H4GeNBr3 (R3, no. 146) / HSE06+D3 (remark: doubtful: two programs disagree under rev-vdW-DF2) / calculated band gap 2.83 eV
GeIBr2 (C2/m, no. 12) / CAM-B3LYP / calculated band gap 5.90 eV
DyIBr (P21/m, no. 11), constrained to the LaIBr lattice / HSE06+D3(BJ) / net magnetic moment 1.33 μB/atom
Pd3Ni2 (C2/c), spins ferromagnetic / r²SCAN / volume 13.5 Å³/atom
CaAg2O4 (I41/a) / optPBE-vdW / calculated smallest direct gap 1.065 eV
Ni3Co4Ag (P3m1, no. 156) / MACE-MPA-0 (machine-learned potential) / volume 11.9 Å³/atom
Bi2S2Te (Immm, no. 71) / GGA-PBEsol / bulk modulus 39 GPa
Pt2Cu3Au3 (Pm), Pm order with 33% unlike pairs / TM / density of states within about 0.2 eV of the Fermi level 0.388 states/eV per atom
Al2PdFe (P4/mmm, no. 123) / SevenNet-0 (machine-learned potential) / formation energy -0.70 eV/atom
Cu3NO4 (P-3m1) / rev-vdW-DF2 / volume 10.2 Å³/atom
Mn2Fe3Al4 (P-3m1), at 12 GPa / PBEsol+SOC / calculated band gap 0.00 eV
MnCs2F5 (P4/mmm, no. 123), +0.5% isotropic strain within the (001) plane / DFT-LDA (remark: not the ground state) / net magnetic moment 0.50 μB/atom
GaInAg2Y4 (R-3m, no. 166) / GGA-PBEsol / formation energy -0.48 eV/atom
AlB2-type zirconium diboride (P6/mmm, no. 191), -2% uniaxial deformation along [1-100] / HSE / density of states within about 0.2 eV of the Fermi level 0.080 states/eV per atom / energy relative to the unstrained cell 7.761 meV/atom / uniaxial stress, positive in tension -12.36 GPa
Nb7Ni6 (R-3m) / EV93 / density of states within about 0.4 eV of the Fermi level 1.043 states/eV per atom
stannite CZGSe / PET-OMat-S (machine-learned potential) / formation energy -0.36 eV/atom
Pd2FeTi (I4/mmm, no. 139) / r2SCAN-L / formation energy -0.37 eV/atom
Pd10InHgSe2 (I4/mmm), -1% biaxial strain in the (001) plane / PET-MAD-S 1.6 (machine-learned potential) / volume 16.5 Å³/atom
AgScSe2 (P-421m, no. 113), constrained to the TmAgSe2 lattice / HSE / calculated band gap 1.49 eV
PbY3C (Pm-3m, no. 221), -0.8% isotropic strain within the (110) plane / DFT-LDA / density of states within about 0.2 eV of the Fermi level 0.465 states/eV per atom
Fe5InS8 (C2/m, no. 12) / GGA-PBEsol / density 5.257 g/cm³ / mean distance to the nearest neighbour 2.270 Å / lattice constant a 16.45 Å / lattice constant b 3.290 Å / lattice constant c 7.811 Å / β of the conventional cell 103.6 °
Rn (Im-3m, no. 229) / HSE06+D3 / density 4.806 g/cm³ / mean distance to the nearest neighbour 4.636 Å / lattice constant a 5.353 Å / shortest distance from Rn to another atom 4.636 Å
AlSc5ZrAs2 (Amm2, no. 38) / GGA-PBEsol / volume 20.2 Å³/atom
C5H5ClIN (P21/m, no. 11) / r2SCAN+D3(BJ) / calculated band gap 2.36 eV
Rb3Cl2Br (P-3m1, no. 164) / PET-OMAD-S+D3(BJ) (machine-learned potential) / shear modulus (Hill average) 8.54 GPa / Young's modulus (Hill average) 22.15 GPa / elastic constant C11 29.48 GPa / elastic constant C12 9.91 GPa / elastic constant C13 15.43 GPa / elastic constant C33 23.57 GPa
SnAl2GaRhSc3Ge (Ima2, no. 46) / r²SCAN / density 5.570 g/cm³ / mean distance to the nearest neighbour 2.660 Å / lattice constant a 8.242 Å / lattice constant b 11.75 Å / lattice constant c 6.807 Å
SrOsFeS6 (P-31m) / GGA-PBEsol / density 5.138 g/cm³ / mean distance to the nearest neighbour 2.349 Å / lattice constant a 6.206 Å / lattice constant c 10.20 Å / mean distance from the S site to its 2 nearest neighbours 2.277 Å
MnS6F2 (C2/m, no. 12), (010) plane strained biaxially by -3.6%, remaining dimensions unchanged / M11 / net magnetic moment 0.56 μB/atom
ZnTe (P63/mmc) / GGA-PBEsol / volume 22.7 Å³/atom; vs observed: ZnTe (F-43m): volume = 28.22 Å³/atom (diffraction)
Hg3Zn3S4Te2 (P3m1, no. 156) / MACE-MPA-0 (machine-learned potential) / shear modulus (Hill average) 9.70 GPa / Young's modulus (Hill average) 26.92 GPa / elastic constant C11 46.08 GPa / elastic constant C12 32.30 GPa / elastic constant C13 33.09 GPa / elastic constant C33 82.31 GPa
C20H16Cl4Cu4As4 (P-1) / rVV10 (remark: doubtful: two programs disagree under rVV10) / hole mass (harmonic mean over directions) 7.654 m_e
Cu2HgBaP2 (P-3m1, no. 164) / SevenNet-0 (machine-learned potential) (remark: doubtful: it relaxed to a cell whose proportions differ from the given one's by over 8%; without LO-TO splitting) / highest zone-center phonon frequency 213 cm-1